Calculated properties

[PBE] CuInSi2O6 (No. 15) (remark: doubtful): hole mass (harmonic mean over directions) = 5.215 m_e
[GLLB-SC] cubic SrTiO3 (No. 221), -1.6% biaxial strain in the (001) plane: calculated band gap = 4.03 eV [lab value: unstrained SrTiO3 (cubic perovskite, Pm-3m): band gap = 3.25 eV]
[PBEsol] Ni3Fe (No. 166), -2.4% uniaxial strain along [0001]: volume = 10.4 Å³ per atom [lab value: unstrained Ni3Fe (Pm-3m): volume = 11.14 Å³/atom (diffraction)]
[SevenNet-0 (machine-learned potential)] PdAuAg6 (No. 123), -3% uniaxial strain along [001], other dimensions held: energy relative to the unstrained cell = 6.041 meV/atom, uniaxial stress, positive in tension = -3.696 GPa
[PBE] ordered Sn0.5Ge0.5Si2P4 (No. 6), on the lattice of SnGeSi4As8: mean distance to the nearest neighbour = 2.355 Å, mean distance from the P site to its first shell of neighbours = 2.429 Å
[PBE] La4Ti3O12 (R-3) (remark: doubtful): hole mass (harmonic mean over directions) = 1.344 m_e
[MS2] wurtzite InN (P63mc): volume = 15.5 Å³ per atom [lab value: volume = 15.39 Å³/atom (diffraction)]
[GFN1-xTB (tight binding)] brookite TiO2 (Pbca), -0.5% biaxial strain in the (001) plane (remark: doubtful): mean electron mass = 2.78 electron masses [lab value: unstrained TiO2 (anatase, I41/amd): electron mass = 1 m_e (smallest effective mass, slightly oxygen-deficient)]